AuBaGaZn2 in No. 107 by r2SCAN → cell parameter a 4.581 Å, c 10.58 Å, crystal density 7.998 g/cm³, mean nearest-neighbour (NN) spacing 2.781 Å
MgCN2 in R-3m, -2% uniaxial strain along [11-20] by MS1 → strain-induced change in total energy 2.180 meV atom⁻¹, tension-positive uniaxial stress -2.790 GPa
Cl6MnNaSc in No. 149 by PBEsol (remark: doubtful) → reciprocal of the direction-averaged inverse hole effective mass 3.140 mₑ
HfO6Sn2 in No. 162, +1.2% [0001] uniaxial strain by PBEsol (remark: without LO-TO splitting) → highest-frequency Γ mode without LO–TO splitting 701 cm-1
Mn3HgS2Se2 in R3m by SevenNet-0 (machine-learned potential) (remark: not the ground state) → Hill shear modulus 12.54 GPa, Young's modulus E in the Hill approximation 34.84 GPa, elastic stiffness constant C11 71.49 GPa, elastic stiffness constant C12 43.63 GPa, elastic stiffness constant C13 40.03 GPa, elastic stiffness constant C33 79.96 GPa
Li3Te in No. 221 by HSE06 → average volume per atom 18.0 Å3/atom
IrPdCuGa in F-43m, at 5 GPa by HSE06 → computed E_g 0.00 eV
BaCd2Cs2Se4 in No. 12, +2.4% [100] uniaxial strain by HSE06 → computed E_g 2.37 eV
Pt in Fm-3m, +0.5% biaxial strain in the (110) plane by SOGGA → average volume per atom 14.9 Å3/atom [experiment: unstrained Pt (Fm-3m): volume = 15.09 Å³/atom (diffraction)]
BaTiP2 in C2/m by r2SCAN → cell parameter a 6.686 Å, unit-cell edge length b 3.858 Å, c 7.411 Å, crystal density 4.501 g/cm³, mean nearest-neighbour (NN) spacing 2.723 Å, avg. distance from Ti to its 6 NNs 2.579 Å
Al4AuCaGe2 in No. 166 by r²SCAN+rVV10+SOC → average volume per atom 20.0 Å3/atom
ordered AgAuTe0.5Se0.5 in No. 35 by r²SCAN+D3(BJ) (remark: doubtful: the cell and its end members may not have kept one structure) → formation energy referenced to the P4mm phases of Ag4TeSe and Au4TeSe -41.17 meV atom⁻¹
ordered Mg0.25Cd0.25Zn0.5S in No. 111 by HSE06 → computed smallest direct gap 3.147 eV
Si2TaW in No. 38 by HSE06 → DOS within ~0.2 eV of E_F 0.381 states/eV per atom, avg. Fermi velocity v_F 4.676 10⁵ m/s, Hill shear modulus 98.23 GPa, Young's modulus E in the Hill approximation 257.2 GPa, Poisson's ratio ν_H in the Hill approximation 0.309, aggregate compressional wave velocity V_P 5.457 km s⁻¹
Zr3Pt in Pm-3n by SevenNet-0 (machine-learned potential) → lowest optical-branch frequency at the BZ center (negative for an imaginary mode) 46.47 cm-1
SrTiSb in I4/mmm, +0.5% biaxial strain in the (110) plane by r²SCAN+SOC → computed E_g 0.00 eV
MgNi3WZn in No. 139 by MACE-MPA-0 (machine-learned potential) → K_0 133 GPa
ordered Sn0.5Ge0.5O2 in No. 65 by MVS → computed E_g 2.19 eV
C3Si4Sn3 in No. 160 by PET-OMat-S (machine-learned potential) (remark: without LO-TO splitting) → highest-frequency Γ mode without LO–TO splitting 811 cm-1
rock-salt lutetium monoselenide by PBEsol → crystal density 9.856 g/cm³, mean nearest-neighbour (NN) spacing 2.776 Å, cell parameter a 5.552 Å, average Lu-site bond length (6 nearest neighbors) 2.776 Å [experiment: a = 5.572 Å (NaCl type, 298 K)]
AlGaI6Sn in No. 146, +1% axial strain along [1-100] at fixed cross-section by TASK → computed E_g 3.13 eV
BaAgAuGa2 in Imm2 by PET-OMat-S (machine-learned potential) → formation enthalpy -0.44 eV per atom
ordered Li2SnSe1.5S0.5Te in No. 1 by r2SCAN → average volume per atom 27.3 Å3/atom
AgSbSr in No. 187 by MACE-MPA-0 (machine-learned potential) → average volume per atom 29.7 Å3/atom [experiment: AgSbSr (P63/mmc): volume = 27.93 Å³/atom (diffraction)]